Simulation summary

AuGaS2 (space group P3m1) / PBE+D3(BJ) / energy of formation -0.13 eV per atom
ordered In0.5GaAl0.5S3 (space group R3) / revPBE+D3(BJ) (remark: doubtful: it includes the strain energy of another functional's geometry) / energy of formation -0.83 eV per atom
AgGaOS (space group P3m1) / SevenNet-l3i5 (machine-learned potential) / energy of formation -0.55 eV per atom
NNb (space group I41md) / LDA / energy of formation -1.55 eV per atom [experiment: NNb (phase not stated): formation enthalpy -59 kcal/mol, or -1.28 eV/atom (298 K)]
CoGePtSi (space group Pmn21) / LDA / energy of formation -0.56 eV per atom
BaO6SnSrTi (space group Pmmm) / PBEsol / energy of formation -2.79 eV per atom
Ge2SSe (space group Pmn21) / LDA (remark: doubtful: it includes the strain energy of another functional's geometry) / energy of formation -0.28 eV per atom
ordered Ca2Sb0.5As0.5 (space group I4mm) / WC (remark: doubtful: it includes the strain energy of another functional's geometry) / energy of formation -0.93 eV per atom
ISSb (space group Pnma), started as Pna21 / PBE+D3(BJ) / energy of formation -0.54 eV per atom [experiment: ISSb (phase not stated): formation enthalpy -25.4 kcal/mol (vapour pressure measurement)]
P4PdZn (space group Pc) / PET-MAD-S 1.6 (machine-learned potential) / energy of formation -0.26 eV per atom
C3Hf2W (space group I4/mmm) / PBEsol / energy of formation -0.62 eV per atom
hexagonal BaH2 / PBE / energy of formation -0.49 eV per atom [experiment: BaH2 (Pnma): formation enthalpy -0.6174 eV/atom (298 K, standard enthalpy quoted from the National Bureau of Standards tables)]